Computed values

monoclinic BaLaFeMoO6 [P2_1/m, No. 11] by r²SCAN+U => maximum on-site magnetic moment 3.95 Bohr magnetons, saturation magnetization 0.00 T, min(E_non-FM) − EFM -102 meV per magnetic atom
orthorhombic Nb4B3C2 [Cmcm, No. 63] by DFT (r2SCAN) => shear modulus G 208 GPa, Young's modulus 505 GPa
trigonal ordered Hf0.5Zr1.5C [P-3m1, No. 164] by DFT (r2SCAN) => ΔHf -0.70 eV per atom
tetragonal Fe2Al2Si3 [P4_2, No. 77] by DFT (r2SCAN) => cell volume per atom 14.2 Å³/atom
Pt3CTe [P-1] by r²SCAN+rVV10 => ΔHf -0.03 eV per atom
Fe2NiPt [P4/mmm] by DFT (r2SCAN) => net magnetic moment μ 1.78 μ_B/atom
orthorhombic ordered BaTa2Se1.5S2.5 [Pmc2_1, No. 26] by r²SCAN+rVV10 => cell volume per atom 22.7 Å³/atom
monoclinic GeSbSe4 [Pm, No. 6] by r²SCAN+rVV10 => calculated density 5.11 g/cm3, energy above the lowest-energy combination of other phases 75 meV/atom, E_coh 3.14 eV per atom, DOS at the Fermi level 0.03 per eV per atom
monoclinic ordered Ga0.5Al1.5Te3 [C2/m, No. 12], no spin by r²SCAN+rVV10 => calculated electronic band gap 0.56 eV
tetragonal Fe3Ni2Cu3 [P4mm, No. 99] by DFT (r2SCAN) => maximum on-site magnetic moment 3.10 Bohr magnetons, saturation magnetization 1.30 T, absolute value of the spin polarization at EF 63 %, min(E_non-FM) − EFM 5 meV per magnetic atom
monoclinic Sc9W10 [P2/c, No. 13] by the learned potential PET-MAD, at its own relaxed structure and not DFT's => volume V after geometry optimisation with a machine-learned force field 20.24 Å³/atom, ML-potential energy of formation for structures optimised with the same potential 0.082 eV per atom, ML-potential decomposition energy (negative if stable, all structures relaxed with the same potential) 88 meV/atom
orthorhombic copper germanate [Pbcm, No. 57] by r²SCAN+U => cell volume per atom 12.0 Å³/atom; vs measured: CuGeO3 (Pmma): volume = 11.98 Å³/atom (diffraction)
tetragonal CdIn2GeAs4 [P-42m, No. 111] by r²SCAN+rVV10 => bulk modulus B0 61 GPa
orthorhombic AuAl [P2_12_12_1, No. 19] by DFT (r2SCAN) => top of the filled d band -4.22 eV
monoclinic Cu2NiO3 [C2/c, No. 15] by r²SCAN+U => cell volume per atom 9.7 Å³/atom
trigonal Fe5AlH4 [P-3m1, No. 164] by DFT (r2SCAN) => maximum on-site magnetic moment 2.44 Bohr magnetons, saturation magnetization 0.00 T, absolute value of the spin polarization at EF 0.00 %, min(E_non-FM) − EFM -25 meV per magnetic atom
Ge2WO7 [P21/c] by r²SCAN+rVV10 => calculated density 7.35 g/cm3, energy above the lowest-energy combination of other phases 54 meV/atom, E_coh 5.67 eV per atom
rhombohedral Cr2W2O9 [R-3c, No. 167] by DFT (r2SCAN) => cell volume per atom 10.5 Å³/atom
rhombohedral Mn3PdF8 [R-3, No. 148], start: r²SCAN by spin-polarised G0W0@r²SCAN => energy of the lowest unoccupied d state above the CBM (G0W0 from r2SCAN) 0.00 eV
triclinic AgSc2O2(PO4) [P-1, No. 2] by r²SCAN+rVV10 => ΔHf -2.85 eV per atom
monoclinic V(AsO4)F [C2/c, No. 15] by r²SCAN+U+rVV10 => ΔHf -1.99 eV per atom
TaV2C2 [C2/m] by DFT (r2SCAN) => calculated density 9.16 g/cm3, energy above the lowest-energy combination of other phases 32 meV/atom, E_coh 7.13 eV per atom, DOS at the Fermi level 0.39 per eV per atom
triclinic BiIn3Te6 [P-1, No. 2] by DFT (r2SCAN) => calculated electronic band gap 1.04 eV
orthorhombic W4MnSi2 [Immm, No. 71] by DFT (r2SCAN) => calculated electronic band gap 0.00 eV